According to HSE06 hybrid DFT, Fe1 V2 in P-3m1 has an elastic constant C33 of 388.9 GPa, an elastic constant C44 of 165.2 GPa, a Poisson's ratio (Hill average) of 0.275, a longitudinal speed of sound in a polycrystal of 7.554 km/s, a transverse speed of sound in a polycrystal of 4.206 km/s and an elastic Debye temperature of 613.0 K. At the DFT (PBEsol) level, Mg2 Nb1 O6 Y1 in R3 shows an elastic constant C33 of 214.2 GPa, an elastic constant C44 of 73.00 GPa, a Poisson's ratio (Hill average) of 0.280, a longitudinal speed of sound in a polycrystal of 7.138 km/s, a transverse speed of sound in a polycrystal of 3.948 km/s and an elastic Debye temperature of 579.5 K. According to DFT (PBEsol), W2GaC in P63/mmc has an elastic constant C33 of 340.8 GPa, an elastic constant C44 of 145.2 GPa, a Poisson's ratio (Hill average) of 0.305, a longitudinal speed of sound in a polycrystal of 5.027 km/s, a transverse speed of sound in a polycrystal of 2.663 km/s and an elastic Debye temperature of 376.0 K. At the DFT (PBEsol) level, CsRbBr2F2 in I4mm shows an elastic constant C33 of 59.12 GPa, an elastic constant C44 of 4.11 GPa, a Poisson's ratio (Hill average) of 0.332, a longitudinal speed of sound in a polycrystal of 2.727 km/s, a transverse speed of sound in a polycrystal of 1.367 km/s and an elastic Debye temperature of 149.9 K. According to rVV10, In1 Pb1 Te1 in R-3m has an elastic constant C33 of 40.21 GPa, an elastic constant C44 of 7.65 GPa and a Poisson's ratio (Hill average) of 0.353. According to DFT (PBEsol), Ga1 Si1 Sr1 Zn2 in I4mm has an elastic constant C33 of 133.8 GPa, an elastic constant C44 of 60.10 GPa, a Drude plasma energy (mean over directions) of 4.782 eV, a Drude plasma energy (in the basal plane) of 5.263 eV, a Drude plasma energy (along c) of 3.633 eV and a resistivity times mean free path, ρλ (mean over directions) of 19.02 10⁻¹⁶ Ω m². According to HSE06 hybrid DFT, As1 Bi1 Lu2 in R-3m has an elastic constant C33 of 123.4 GPa, an elastic constant C44 of 60.60 GPa, a Poisson's ratio (Hill average) of 0.225, a longitudinal speed of sound in a polycrystal of 3.653 km/s, a transverse speed of sound in a polycrystal of 2.175 km/s and an elastic Debye temperature of 240.8 K. At the rVV10 level, Pt2 Se6 Zr1 in P-3m1 shows an elastic constant C33 of 40.98 GPa, an elastic constant C44 of 18.73 GPa and a Poisson's ratio (Hill average) of 0.249. At the DFT (PBEsol) level, Ag2 Cl6 K1 Sb1 in R-3 shows an elastic constant C33 of 17.13 GPa, an elastic constant C44 of 4.72 GPa, a Poisson's ratio (Hill average) of 0.338, a longitudinal speed of sound in a polycrystal of 2.595 km/s, a transverse speed of sound in a polycrystal of 1.286 km/s and an elastic Debye temperature of 138.9 K. At the DFT (PBEsol) level, Cd2 Mg1 N4 W1 in I-42m shows an elastic constant C33 of 179.5 GPa, an elastic constant C44 of 52.90 GPa, a Poisson's ratio (Hill average) of 0.344, a longitudinal speed of sound in a polycrystal of 5.168 km/s, a transverse speed of sound in a polycrystal of 2.522 km/s and an elastic Debye temperature of 347.0 K. At the BEEF-vdW level, Al2 Ba1 Hg2 Sc1 in P-3m1 shows an elastic constant C33 of 74.07 GPa, an elastic constant C44 of 26.48 GPa, a Poisson's ratio (Hill average) of 0.240, a longitudinal speed of sound in a polycrystal of 3.628 km/s, a transverse speed of sound in a polycrystal of 2.122 km/s and an elastic Debye temperature of 236.6 K. As measured, Te (P3121) has a C33 of 71.7 GPa (single crystal), a C44 of 31.4 GPa (trigonal, adiabatic), a Poisson's ratio of 0.33 (hexagonal), a longitudinal speed of sound of 2610 m/s (hexagonal, 293 K), a transverse speed of sound of 1.41 km/s (polycrystal, 98% dense, ultrasonic pulse-echo) and a Debye temperature of 152 K (calorimetric, handbook value). According to r2SCAN meta-GGA, tellurium (Te) in P3_121 has an elastic constant C33 of 60.39 GPa, an elastic constant C44 of 24.01 GPa, a Poisson's ratio (Hill average) of 0.218, a longitudinal speed of sound in a polycrystal of 2.313 km/s, a transverse speed of sound in a polycrystal of 1.389 km/s and an elastic Debye temperature of 138.3 K. At the HSE06 hybrid DFT level, Cd1 Ni1 Si2 Y1 in I-4m2 shows an elastic constant C33 of 205.0 GPa, an elastic constant C44 of 71.08 GPa, a Poisson's ratio (Hill average) of 0.265, a longitudinal speed of sound in a polycrystal of 5.640 km/s, a transverse speed of sound in a polycrystal of 3.189 km/s and an elastic Debye temperature of 409.1 K. As measured, Ir (cubic, Fm-3m) has a longitudinal speed of sound of 5.416 km/s (0 K). As measured, Ir (fcc, Fm-3m) has a Poisson's ratio of 0.26 (298 K, annealed) and a transverse speed of sound of 3050 m/s. As measured, Ir (phase not stated) has a Debye temperature of 420 K (mostly from low-temperature calorimetry). According to DFT-LDA, hexagonal close-packed iridium has an elastic constant C33 of 693.1 GPa, an elastic constant C44 of 113.3 GPa, a Poisson's ratio (Hill average) of 0.317, a longitudinal speed of sound in a polycrystal of 5.247 km/s, a transverse speed of sound in a polycrystal of 2.716 km/s and an elastic Debye temperature of 375.1 K. According to DFT (PBEsol), Cs2MgPbTe4 in I-42m has an elastic constant C33 of 40.87 GPa, an elastic constant C44 of 5.24 GPa, a Poisson's ratio (Hill average) of 0.301, a longitudinal speed of sound in a polycrystal of 2.195 km/s, a transverse speed of sound in a polycrystal of 1.170 km/s and an elastic Debye temperature of 115.7 K. At the DFT (PBEsol) level, Ag1 Pd1 Ti4 Zr6 in I4/mmm shows an elastic constant C33 of 134.6 GPa, an elastic constant C44 of 62.81 GPa, a Poisson's ratio (Hill average) of 0.347, a longitudinal speed of sound in a polycrystal of 4.894 km/s, a transverse speed of sound in a polycrystal of 2.368 km/s and an elastic Debye temperature of 295.9 K. At the r2SCAN meta-GGA level, Ti3C2N in I4/mmm shows an elastic constant C33 of 563.8 GPa, an elastic constant C44 of 212.4 GPa, a Poisson's ratio (Hill average) of 0.195, a longitudinal speed of sound in a polycrystal of 10.48 km/s, a transverse speed of sound in a polycrystal of 6.456 km/s and an elastic Debye temperature of 986.4 K. At the DFT (PBEsol) level, RbInSnBr6 in P312 shows an elastic constant C33 of 8.92 GPa, an elastic constant C44 of 4.95 GPa, a Poisson's ratio (Hill average) of 0.368, a longitudinal speed of sound in a polycrystal of 1.986 km/s, a transverse speed of sound in a polycrystal of 0.907 km/s and an elastic Debye temperature of 90.28 K. At the DFT (PBEsol) level, cristobalite-type boron orthophosphate in I-4 (at 4 GPa) shows an elastic constant C33 of 180.3 GPa, an elastic constant C44 of 70.99 GPa, a Poisson's ratio (Hill average) of 0.158, a longitudinal speed of sound in a polycrystal of 7.221 km/s, a transverse speed of sound in a polycrystal of 4.601 km/s and an elastic Debye temperature of 699.3 K. At the r2SCAN meta-GGA level, SrFe2PAs in I4mm shows an elastic constant C33 of 91.74 GPa, an elastic constant C44 of 49.33 GPa, a Poisson's ratio (Hill average) of 0.257, a longitudinal speed of sound in a polycrystal of 5.266 km/s, a transverse speed of sound in a polycrystal of 3.010 km/s and an elastic Debye temperature of 386.1 K. At the DFT (PBEsol) level, YNi3Zn2 in P6/mmm shows an elastic constant C33 of 271.1 GPa, an elastic constant C44 of 69.99 GPa, a Poisson's ratio (Hill average) of 0.281, a longitudinal speed of sound in a polycrystal of 5.484 km/s, a transverse speed of sound in a polycrystal of 3.027 km/s and an elastic Debye temperature of 415.2 K. According to DFT (PBEsol), Al2 In1 N4 Y1 in I-4 has an elastic constant C33 of 165.1 GPa, an elastic constant C44 of 97.34 GPa, a Poisson's ratio (Hill average) of 0.337, a longitudinal speed of sound in a polycrystal of 6.864 km/s, a transverse speed of sound in a polycrystal of 3.406 km/s and an elastic Debye temperature of 482.0 K. At the DFT (PBEsol) level, Au1 Ba2 Ca1 Sr1 in P4/mmm shows an elastic constant C33 of 34.86 GPa, an elastic constant C44 of 9.45 GPa, a Drude plasma energy (mean over directions) of 2.436 eV, a Drude plasma energy (in the basal plane) of 2.424 eV, a Drude plasma energy (along c) of 2.460 eV and a resistivity times mean free path, ρλ (mean over directions) of 33.79 10⁻¹⁶ Ω m². At the rVV10 level, Y2GeBr2 in R-3m shows an elastic constant C33 of 38.32 GPa, an elastic constant C44 of 11.73 GPa and a Poisson's ratio (Hill average) of 0.260. At the DFT (PBEsol) level, Ag1 La1 Pt1 in P4/nmm shows an elastic constant C33 of 143.4 GPa, an elastic constant C44 of 39.13 GPa, a Drude plasma energy (mean over directions) of 4.351 eV, a Drude plasma energy (in the basal plane) of 4.451 eV, a Drude plasma energy (along c) of 4.146 eV and a resistivity times mean free path, ρλ (mean over directions) of 16.29 10⁻¹⁶ Ω m². According to HSE12s, Al1 Cr1 F6 in R-3 has an elastic constant C33 of 140.0 GPa, an elastic constant C44 of 65.60 GPa, a largest spin moment on one atom of 2.598 μB, a Poisson's ratio (Hill average) of -0.004, a longitudinal speed of sound in a polycrystal of 5.568 km/s and a transverse speed of sound in a polycrystal of 3.945 km/s. According to DFT-LDA, SnGe7C2 in I-4m2 has an elastic constant C33 of 157.1 GPa, an elastic constant C44 of 60.73 GPa, a Poisson's ratio (Hill average) of 0.273, a Vickers hardness (empirical estimate) of 7.369 GPa, a longitudinal speed of sound in a polycrystal of 5.122 km/s and a transverse speed of sound in a polycrystal of 2.861 km/s. According to DFT (PBEsol), Co1 La1 O6 Po1 in P312 has an elastic constant C33 of 169.9 GPa, an elastic constant C44 of 56.79 GPa, a Poisson's ratio (Hill average) of 0.332, a longitudinal speed of sound in a polycrystal of 5.537 km/s, a transverse speed of sound in a polycrystal of 2.776 km/s and an elastic Debye temperature of 389.4 K. At the DFT (PBEsol) level, C5 Mo4 W1 in P-6m2 shows an elastic constant C33 of 907.0 GPa, an elastic constant C44 of 283.1 GPa, a Poisson's ratio (Hill average) of 0.220, a longitudinal speed of sound in a polycrystal of 8.433 km/s, a transverse speed of sound in a polycrystal of 5.050 km/s and an elastic Debye temperature of 767.5 K. According to DFT (PBEsol), Al3 Cu2 Ga1 in P-4m2 has an elastic constant C33 of 177.1 GPa, an elastic constant C44 of 65.96 GPa, a Drude plasma energy (mean over directions) of 7.954 eV, a Drude plasma energy (in the basal plane) of 8.042 eV, a Drude plasma energy (along c) of 7.774 eV and a resistivity times mean free path, ρλ (mean over directions) of 9.308 10⁻¹⁶ Ω m². According to DFT (PBEsol), Ag1 C1 La2 Ru1 in P4/mmm has an elastic constant C33 of 334.6 GPa, an elastic constant C44 of 19.16 GPa, a Drude plasma energy (mean over directions) of 4.335 eV, a Drude plasma energy (in the basal plane) of 3.727 eV, a Drude plasma energy (along c) of 5.347 eV and a resistivity times mean free path, ρλ (mean over directions) of 15.03 10⁻¹⁶ Ω m². At the rev-vdW-DF2 level, Al1 K1 S2 in I-42d shows an elastic constant C33 of 30.90 GPa, an elastic constant C44 of 18.96 GPa, a Poisson's ratio (Hill average) of 0.333, a longitudinal speed of sound in a polycrystal of 4.885 km/s, a transverse speed of sound in a polycrystal of 2.446 km/s and an elastic Debye temperature of 280.3 K.